First-principles data

scheelite-type calcium molybdate (space group I4<sub>1</sub>/a), uniaxially strained by -1.5% along [110]
functional: DFT-HSE06
theoretical bandgap energy: 5.0 eV
experiment: unstrained CaMoO4 (tetragonal scheelite, I41/a): band gap 4.5 eV (single crystal, optical absorption)

tetragonal Zr<sub>4</sub>Ti<sub>4</sub>Si<sub>3</sub>Ge (space group I4mm)
functional: DFT-r2SCAN
theoretical bandgap energy: 0.0 eV

trigonal BaGaPO (space group P3m1)
functional: PBEsol+D3(BJ)
theoretical bandgap energy: 1.6 eV

rhombohedral ScCuO<sub>2</sub>, -2.4% [1-100] uniaxial strain, lateral dimensions fixed
functional: rVV10
theoretical bandgap energy: 2.2 eV
experiment: unstrained ScCuO2 (3-layer polytype, R-3m): optical gap 3.88 eV (powder, UV-vis absorption spectra)

InBi (space group P4/nmm)
functional: HLE17
theoretical bandgap energy: 0.0 eV

monoclinic Ag<sub>2</sub>AlBTe<sub>2</sub>Se<sub>2</sub> (space group C2)
functional: DFT (LDA)
theoretical bandgap energy: 1.0 eV

orthorhombic V<sub>5</sub>Pb (space group Cmmm)
functional: HSE12s
theoretical bandgap energy: 0.0 eV

Na3HgF6 (space group R3), at 8 GPa
functional: HSE12s
remark: doubtful: a missing or small moment may come from starting with too little spin, or none
theoretical bandgap energy: 0.0 eV

tetragonal AgMn<sub>2</sub>GaSe<sub>4</sub> (space group I-42m)
functional: DFT-HSE06
remark: not the ground state
theoretical bandgap energy: 1.5 eV

O$_{2}$PbS$_{2}$SrZn$_{2}$ (space group P3m1)
functional: DFT-HSE06
theoretical bandgap energy: 3.3 eV

monoclinic KCd<sub>2</sub>InTeSe<sub>3</sub> (space group Cm)
functional: DFT-HSE06
theoretical bandgap energy: 1.6 eV

cubic TaAuZn<sub>2</sub> (space group Fm-3m)
functional: WC
theoretical bandgap energy: 0.0 eV

Cd3Pt6CoNi2 (space group C2/m)
functional: HSE03
theoretical bandgap energy: 0.0 eV

orthorhombic Mg<sub>3</sub>V<sub>2</sub>O<sub>8</sub> (magnesium orthovanadate) (space group Cmce)
functional: mBEEF
theoretical bandgap energy: 3.7 eV
experiment: optical gap 3.85 eV (fundamental absorption boundary, optical absorption)

anatase HfO2 (space group I41/amd), +2% uniaxial strain along [001], other dimensions held
functional: DFT-HSE06
theoretical bandgap energy: 6.1 eV
experiment: unstrained HfO2 (phase not stated): band gap 5.8 eV (approximate value)

cubic Cs<sub>2</sub>AuI (space group Fm-3m)
functional: DFT-HSE06
theoretical bandgap energy: 3.5 eV